* orthorhombic ZnAs, (010) face, 11.0 Å slab: HSE06@PBE electron affinity 3.80 eV
* Cd4ZnS3Se2 [Imm2]: PBEsol volume 24.8 Å³/atom
* Y₂ScAlO₆ [R-3], neutral scandium monovacancy (VSc), 40-atom supercell: r2SCAN net spin moment of the cell 3 μB, largest spin moment on one atom 0.319 μB
* SnSeO4, sheet: PBE0@PBE electron affinity 3.47 eV
* MnPdGe [P-62m]: PBEsol lattice constant a 7.019 Å, lattice constant c 2.999 Å, density 9.111 g/cm³, mean distance to the nearest neighbour 2.549 Å, shortest distance between two atoms 2.493 Å; vs expt.: a = 6.639, c = 3.577 Å (diffraction)
* Ge3Si3N8 [R3], C substituting for N (next to 2 Ge and 1 Si), 1 in 16: HSE06@PBE (remark: doubtful) computed widest gap near the Fermi level 2.256 eV
* W3AlMo2N6 [Cm]: optB88-vdW density of states within about 0.4 eV of the Fermi level 0.323 states/eV per atom
* IrCu [P-6m2], neutral iridium monovacancy (VIr), supercell of 36 atoms, under copper-rich conditions: PET-OMat-S (machine-learned potential) defect formation energy 1.98 eV
* ordered Ge₀.₂₅Si₀.₇₅ [Imm2]: PET-MAD-S 1.6 (machine-learned potential) energy of formation 0.02 eV/atom
* D88 Ti₅Si₃, germanium replacing silicon (GeSi), doped with 16.7% germanium: optB88-vdW density of states within about 0.4 eV of the Fermi level 0.720 states/eV per atom
* Sb₂Se₃, nanosheet: PBE electron affinity 4.82 eV
* SrZn₂Sb₂ [P-3m1], (11-20) face, 9.0 Å slab: r2SCAN electron affinity 2.92 eV